Computed values

YZn2Al (R-3m, no. 166)
functional: PBEsol
density of states within about 0.2 eV of the Fermi energy: 0.517 states/eV per atom
average band velocity magnitude at EF: 6.070 10⁵ m/s
Voigt–Reuss–Hill shear modulus: 41.07 GPa
Young's modulus E in the Hill approximation: 104.5 GPa
C11: 160.3 GPa
C12: 45.85 GPa

TiTaCo2Ge2 (P4mm)
functional: MS-B86bl
density of states within about 0.2 eV of the Fermi energy: 0.494 states/eV per atom

Sc3Sb2 (R-3m, no. 166)
functional: HISS
density of states within about 0.2 eV of the Fermi energy: 0.724 states/eV per atom

CeCuGe (P63/mmc, no. 194)
functional: HSE06
density of states within about 0.2 eV of the Fermi energy: 0.132 states/eV per atom
spin polarization near the Fermi level: 46.10 %
maximum site-projected spin moment: 0.999 Bohr magnetons
experiment: ordered moment 1.11 μB (for Ce, 1.5 K, neutron powder diffraction)

MgZrRhZn (F-43m, no. 216)
functional: r²SCAN
density of states within about 0.2 eV of the Fermi energy: 0.646 states/eV per atom
average band velocity magnitude at EF: 4.442 10⁵ m/s
Drude plasma energy ħω_p averaged over directions: 4.614 eV
bulk resistivity × MFP, directional mean: 10.92 10⁻¹⁶ Ω m²

NiSiP2 (P-4m2)
functional: HSE06
density of states within about 0.2 eV of the Fermi energy: 0.280 states/eV per atom
average band velocity magnitude at EF: 6.450 10⁵ m/s

zinc-blende CuO, +1.2% [110] uniaxial strain
functional: PBEsol
density of states within about 0.2 eV of the Fermi energy: 1.166 states/eV per atom
average band velocity magnitude at EF: 2.822 10⁵ m/s
strain energy: 0.242 meV per atom
applied uniaxial stress (σ > 0 for tension): 0.624 GPa

NiAgCu2 (P4mm)
functional: WC
density of states within about 0.2 eV of the Fermi energy: 0.526 states/eV per atom
average band velocity magnitude at EF: 5.100 10⁵ m/s

ZrCuAg (P4/nmm, no. 129)
functional: vdW-DF
density of states within about 0.2 eV of the Fermi energy: 0.504 states/eV per atom

YScCu2Ga2 (P-3m1, no. 164), external pressure of 6 GPa
functional: r²SCAN
density of states within about 0.2 eV of the Fermi energy: 0.376 states/eV per atom

CrFe2Ni (P4/mmm), at 2.5 GPa
functional: PBEsol
remark: doubtful
density of states within about 0.2 eV of the Fermi energy: 0.658 states/eV per atom
average band velocity magnitude at EF: 2.742 10⁵ m/s
spin polarization near the Fermi level: -61.46 %
maximum site-projected spin moment: 1.851 Bohr magnetons

Pd4Cu (I4/mmm, no. 139)
functional: BEEF-vdW
remark: doubtful
density of states within about 0.2 eV of the Fermi energy: 1.821 states/eV per atom

Ca2AuAg (P4/mmm)
functional: HSE06
density of states within about 0.2 eV of the Fermi energy: 0.703 states/eV per atom
average band velocity magnitude at EF: 5.942 10⁵ m/s

Au
functional: optB86b-vdW
density of states within about 0.2 eV of the Fermi energy: 0.288 states/eV per atom
average band velocity magnitude at EF: 13.37 10⁵ m/s
Drude plasma energy ħω_p averaged over directions: 8.870 eV
bulk resistivity × MFP, directional mean: 8.473 10⁻¹⁶ Ω m²
experiment: plasma energy 8.45 eV (Drude fit to optical data)

orthorhombic RuB2, +1% equibiaxial strain in (100)
functional: r²SCAN
density of states within about 0.2 eV of the Fermi energy: 0.185 states/eV per atom
strain energy: 3.698 meV per atom
average in-plane normal stress (+ tensile, − compressive): 6.613 GPa

Hf2CdC (R-3m, no. 166)
functional: r²SCAN
density of states within about 0.2 eV of the Fermi energy: 0.412 states/eV per atom

Co7Al (Fm-3m, no. 225)
functional: SCAN
density of states within about 0.2 eV of the Fermi energy: 0.610 states/eV per atom
spin polarization near the Fermi level: -37.17 %
maximum site-projected spin moment: 1.643 Bohr magnetons

ZnLaYAl (F-43m, no. 216)
functional: LAK
density of states within about 0.2 eV of the Fermi energy: 0.625 states/eV per atom
average band velocity magnitude at EF: 3.907 10⁵ m/s

VP (P-6m2, no. 187)
functional: MS2
density of states within about 0.2 eV of the Fermi energy: 0.295 states/eV per atom
average band velocity magnitude at EF: 2.725 10⁵ m/s
E − E(NiAs-type): 26.82 meV per atom

La2PSe (P4/mmm, no. 123), using the La2AsSe cell parameters
functional: HSE06
density of states within about 0.2 eV of the Fermi energy: 0.298 states/eV per atom
average band velocity magnitude at EF: 8.285 10⁵ m/s

Ti2Te (I4/mmm)
functional: TM
density of states within about 0.2 eV of the Fermi energy: 0.727 states/eV per atom
average band velocity magnitude at EF: 3.955 10⁵ m/s

PdAu2Sn4 (R-3m, no. 166)
functional: BEEF-vdW
density of states within about 0.2 eV of the Fermi energy: 0.443 states/eV per atom

BaAu2Sn2 (I4/mmm, no. 139), using the BaAu2Ga2 cell parameters
functional: PBEsol
density of states within about 0.2 eV of the Fermi energy: 0.398 states/eV per atom

YRhPt (Imma, no. 74), using the LaRhPt cell parameters
functional: HSE12s
density of states within about 0.2 eV of the Fermi energy: 0.770 states/eV per atom